DFT results

compound  space group  system  method  remark  result  measured
GaBiTe2  R-3m  -  HSE12+SOC  -  calculated widest gap near the Fermi level 0.458 eV; calculated gap between filled and empty levels 0.458 eV  -
triclinic SrAg2SnS3Se  P1  tin-site bismuth, substitution level 1/4  DFT-r2SCAN  -  calculated widest gap near the Fermi level 0.504 eV; calculated gap between filled and empty levels 0.000 eV  -
Ge4Se3Te  Pm  neutral Se-on-Te antisite, 32-atom cell  evGW0@r²SCAN  -  calculated widest gap near the Fermi level 1.213 eV; calculated gap between filled and empty levels 1.213 eV  -
beta-silicon carbide  -  carbon-site oxygen, substitution level 1/27  r²SCANh  -  calculated widest gap near the Fermi level 1.973 eV; calculated gap between filled and empty levels 0.590 eV  undoped SiC (3C, F-43m): band gap 2.4 eV (indirect, low temperature)
MgMn2SnO6  R3  -  DFT (LDA)  -  calculated widest gap near the Fermi level 0.760 eV; calculated gap between filled and empty levels 0.194 eV  -
NaTaOCl4  -  neutral tantalum-site vacancy in a sheet, cell size N_atoms = 28  HSEsol  -  calculated widest gap near the Fermi level 3.051 eV; calculated gap between filled and empty levels 0.821 eV; net spin moment of the cell 1 μB; largest spin moment on one atom 0.364 μB  -
tetragonal Mg2SnSiAs4  I-4  -  DFT-HSE06  -  calculated widest gap near the Fermi level 1.911 eV; calculated gap between filled and empty levels 1.911 eV  -
Ga18TeSe11S6  P31m  -  r²SCAN+D3(BJ)  -  calculated widest gap near the Fermi level 1.367 eV; calculated gap between filled and empty levels 1.367 eV  -
monoclinic Bi3SbSTe5  Cm  -  HISS  -  calculated widest gap near the Fermi level 0.741 eV; calculated gap between filled and empty levels 0.741 eV  -
tetragonal lutetium manganese selenide Lu2MnSe4  I4_1/amd  lutetium-site hafnium, substitution level 1/8  DFT-PBEsol  doubtful: the moment doesn't fit the electron count, so bands are partly filled on this k-mesh  calculated widest gap near the Fermi level 0.284 eV; calculated gap between filled and empty levels 0.000 eV  -
orthorhombic K2H2AlOF5  Cmcm  aluminum-site tin, substitution level 1/4  DFT-HSE06  -  calculated widest gap near the Fermi level 4.032 eV; calculated gap between filled and empty levels 1.525 eV; net spin moment of the cell 1 μB  -
trirutile magnesium tantalate  -  oxygen-site arsenic (site 2 of 2), substitution level 1/24  DFT-r2SCAN  -  calculated widest gap near the Fermi level 1.059 eV; calculated gap between filled and empty levels 1.059 eV  undoped MgTa2O6 (P42/mnm): band gap 4.28 eV (absorption edge in optical transmission)